Computed values

tetragonal Sn<sub>2</sub>Pd<sub>2</sub>Y (space group P4/nmm, no. 129) was studied in r2SCAN, where its resistivity times mean free path along worst axis equals 16.2 ×10⁻¹⁶ Ω m².

Within r²SCAN+rVV10, hexagonal PtLaSb (space group P6<sub>3</sub>/mmc, no. 194) is found to have a unscreened plasma energy of free electrons of 1.86 eV, a least unscreened plasma energy over polarisations of 1.17 eV, a lowest plasmon of 12.65 eV, a sunlight absorbed by an opaque piece of 53 %, a daylight through a 10 nm film of 33 % and a width of hyperbolic range of 0.00 eV.

Within r2SCAN, Y3Ag4Si4 (space group Immm) is found to have an elastic constant (C44) of 66.2 GPa, an elastic constant (C55) of 55.3 GPa and an elastic constant (C66) of 77.4 GPa.

orthorhombic CuFrF<sub>5</sub> (space group Immm, no. 71) was studied in r²SCAN shifted to the HSE06 gap, where its refractive index at 589 nm (along a) equals 3.93, its refractive index at 589 nm (along b) equals 1.91 and its refractive index at 589 nm (along c) equals 1.92.

Within r²SCAN+rVV10, monoclinic C<sub>10</sub>H<sub>8</sub>N<sub>4</sub>O<sub>14</sub>SYb<sub>2</sub> (space group C2/c, no. 15) is found to have an electrons per atom (filled shells, Yb 5d) of 1.2, a band centre from the valence band top (filled shells, Yb 5d) of -4.23 eV, an electrons per atom (filled shells, Yb 4f) of 13, a band centre from the valence band top (filled shells, Yb 4f) of -1.39 eV, an electrons per atom (filled shells, C 2p) of 2.3 and a band centre from the valence band top (filled shells, C 2p) of -5.51 eV.

monoclinic Hg<sub>2</sub>SeO<sub>2</sub>F<sub>2</sub> (space group P2/c, no. 13) was studied in r²SCAN+rVV10, where its nearest neighbours (Se–O) equals 1.70 Å, its nearest neighbours (Se–F) equals 1.93 Å and its nearest neighbours (Hg–O) equals 2.13 Å.

orthorhombic In<sub>2</sub>ZnIr<sub>2</sub>NiZr<sub>3</sub> (space group Amm2, no. 38) was studied in r2SCAN, where its electrons per atom (filled shells, Zr 4d) equals 3.1, its band centre from the Fermi level (filled shells, Zr 4d) equals -2.52 eV, its electrons per atom (filled shells, Ni 3d) equals 8.9, its band centre from the Fermi level (filled shells, Ni 3d) equals -1.78 eV, its electrons per atom (filled shells, Ir 5d) equals 8.0 and its band centre from the Fermi level (filled shells, Ir 5d) equals -3.03 eV.

Sr3MoO6 (space group P1) was studied in r2SCAN, where its electron effective mass equals 2.80 electron masses.

Within r²SCAN+rVV10, La3GeSe2 (space group Immm) is found to have an electrons per atom (filled shells, La 5d) of 2.0, an electrons per atom (filled shells, La 4f) of 0.2, a band centre from the Fermi level (filled shells, La 4f) of -2.13 eV, an electrons per atom (filled shells, Ge 4s) of 1.3, a band centre from the Fermi level (filled shells, Ge 4s) of -7.71 eV and an electrons per atom (filled shells, Ge 4p) of 3.0.

Within r2SCAN, tin-119 Mössbauer spectra of orthorhombic SnAgAu<sub>2</sub> (space group Pmmn, no. 59) is found to have an isomer shift against CaSnO3 or SnO2 (Sn) of 2.36 mm/s, a quadrupole splitting (Sn) of 0.44 mm/s, a field gradient Vzz (Sn) of -5.08 ×10²¹ V/m² and a field gradient's asymmetry (Sn) of 0.47.

monoclinic LiCoSO<sub>5</sub>H (space group P2<sub>1</sub>/c, no. 14) was studied in r²SCAN+U, where its quadrupole coupling size (Co) equals 92.9 MHz, its highest NQR line (Co) equals 18.2 MHz, its field gradient Vzz (H) equals 3.73 ×10²¹ V/m², its field gradient's asymmetry (H) equals 0.02, its quadrupole coupling size (H) equals 0.258 MHz and its highest NQR line (H) equals 0.195 MHz.

monoclinic OsCuRaO<sub>5</sub> (space group C2/c, no. 15) was studied in r²SCAN+U, where its mean Bader basin volume (Ra) equals 25.6 Å³, its mean Bader basin volume (Cu) equals 13.1 Å³, its mean Bader basin volume (Os) equals 9.6 Å³ and its mean Bader basin volume (O) equals 13.0 Å³.

Within r2SCAN, orthorhombic Ga<sub>3</sub>Ir<sub>2</sub>Ba (space group Cmcm, no. 63) is found to have a computed band gap with spin-orbit coupling of 0.00 eV.

Within r²SCAN+rVV10, triclinic AuZnAg<sub>2</sub>Cl<sub>6</sub> (space group P1, no. 1) is found to have a magnetic moment of 0.00 μB per atom.

orthorhombic YCa<sub>2</sub>Se<sub>3</sub> (space group Immm, no. 71) was studied in r²SCAN+rVV10, where its unscreened plasma energy of free electrons equals 3.81 eV, its least unscreened plasma energy over polarisations equals 3.45 eV, its lowest plasmon equals 1.73 eV, its width of clear window above plasmon equals 1.61 eV, its sunlight absorbed by an opaque piece equals 62 % and its daylight through a 10 nm film equals 93 %.

Within r2SCAN, NaLiRhF5 (space group C2/c) is found to have a quadrupole coupling size (Li) of 0.059 MHz, a highest NQR line (Li) of 0.032 MHz, a field gradient Vzz (Rh) of 5.91 ×10²¹ V/m² and a field gradient's asymmetry (Rh) of 0.45.

Within r2SCAN, CrVO4-type InPO<sub>4</sub> (space group Cmcm, no. 63) is found to have a volume of 12.2 Å³ per atom. When it is measured, the volume is 11.75 Å³/atom (diffraction).

Hf3ZrN (space group Pm-3m) was studied in r2SCAN, where its mean Bader basin volume (Hf) equals 19.4 Å³, its mean Bader basin volume (Zr) equals 21.2 Å³ and its mean Bader basin volume (N) equals 12.2 Å³.

Within r2SCAN, monoclinic Sr<sub>4</sub>O<sub>3</sub>F<sub>2</sub> (space group C2/m, no. 12) is found to have a volume of 18.9 Å³ per atom.

Within r²SCAN+rVV10, tetragonal Y<sub>3</sub>Te<sub>2</sub>S (space group I4/mmm, no. 139) is found to have a nearest neighbours (Y–S) of 2.60 Å and a nearest neighbours (Y–Te) of 3.00 Å.

tetragonal Sn<sub>2</sub>GaAgSr (space group I-4m2, no. 119) was studied in r2SCAN, where its resistivity times mean free path along worst axis equals 39.7 ×10⁻¹⁶ Ω m².

Within r2SCAN, orthorhombic Ir<sub>2</sub>RhW (space group Ama2, no. 40) is found to have a unscreened plasma energy of free electrons of 4.54 eV, a least unscreened plasma energy over polarisations of 4.39 eV, a sunlight absorbed by an opaque piece of 39 %, a daylight through a 10 nm film of 9 %, a width of hyperbolic range of 0.00 eV and a mean interband ε2 from 800 to 2500 nm of 39.

orthorhombic Ga<sub>4</sub>Zn<sub>4</sub>Sr<sub>3</sub> (space group Immm, no. 71) was studied in r2SCAN, where its shear modulus equals 30.7 GPa, its Young's modulus equals 76.4 GPa, its Poisson ratio equals 0.25, its density equals 5.31 g/cm³, its hydrostatic bulk modulus equals 49.4 GPa and its universal anisotropy index equals 0.35.

trigonal Ga<sub>2</sub>Pd<sub>2</sub>YCa (space group P-3m1, no. 164) was studied in r2SCAN, where its field gradient Vzz (Ca) equals -1.76 ×10²¹ V/m², its field gradient's asymmetry (Ca) equals 0.00, its quadrupole coupling size (Ca) equals 1.74 MHz, its highest NQR line (Ca) equals 0.372 MHz, its field gradient Vzz (Y) equals -2.09 ×10²¹ V/m² and its field gradient's asymmetry (Y) equals 0.00.

Within r2SCAN, tetragonal Au<sub>5</sub>Ag<sub>4</sub> (space group I4/mmm, no. 139) is found to have a nearest neighbours (Au–Au) of 2.88 Å and a nearest neighbours (Ag–Ag) of 2.89 Å.

Within r2SCAN, rhombohedral Ti<sub>6</sub>ZrGe<sub>4</sub> (space group R-3m, no. 166) is found to have a magnetic moment of 0.31 μB per atom.

Within HSE06, monoclinic MoOAsF<sub>9</sub> (space group P2<sub>1</sub>/c, no. 14) is found to have a computed band gap of 5.58 eV.

tetragonal ZnRhCoV (space group P4mm, no. 99) was studied in r²SCAN + spin-orbit coupling, where its orbital moments (spins along c, Co) equals 0.051 μB, its orbital moments (spins along c, Rh) equals 0.002 μB, its orbital moments (spins along a, Co) equals 0.050 μB and its orbital moments (spins along a, Rh) equals 0.004 μB.

monoclinic In<sub>3</sub>Zn<sub>2</sub>Ti<sub>4</sub> (space group C2/m, no. 12) was studied in r2SCAN, where its field gradient Vzz (Zn) equals -6.33 ×10²¹ V/m², its field gradient's asymmetry (Zn) equals 0.60, its quadrupole coupling size (Zn) equals 18.7 MHz and its highest NQR line (Zn) equals 5.28 MHz.

Within r²SCAN+rVV10, monoclinic MnBi<sub>2</sub>Se<sub>4</sub> (space group C2/m, no. 12) is found to have an electrons per atom (filled shells, Bi 6s) of 2.0, a band centre from the valence band top (filled shells, Bi 6s) of -10.37 eV, an electrons per atom (filled shells, Bi 6p) of 2.3, an electrons per atom (filled shells, Mn 3d) of 5.3, a band centre from the valence band top (filled shells, Mn 3d) of -3.08 eV and an electrons per atom (filled shells, Se 4p) of 4.7.

tetragonal Pt<sub>2</sub>RhTa<sub>3</sub> (space group P4/mmm, no. 123) was studied in r2SCAN, where its volume equals 15.9 Å³ per atom.

Within r2SCAN, orthorhombic BiPtCa (space group Pnma, no. 62) is found to have a mean Bader charge (Ca) of 1.42 e, a mean Bader charge (Pt) of -1.35 e and a mean Bader charge (Bi) of -0.07 e.